Computed values

Measurements on V2O3 (R-3c) find a = 4.952, c = 14.002 Å (diffraction at ambient pressure). Measurements on unstrained V2O3 (R-3c) find a density of 4.87 g/cm³ (293 K). With GGA-PBE, we obtain for karelianite (V2O3) (under uniaxial strain of -2% in the [1-100] direction) a lattice constant c of 14.26 Å, a density of 5.092 g/cm³, a mean distance to the nearest neighbour of 1.965 Å, a shortest distance from O to its first shell of neighbours of 1.964 Å, a longest distance from O to its first shell of neighbours of 2.050 Å and a mean transverse strain of 0.618 %.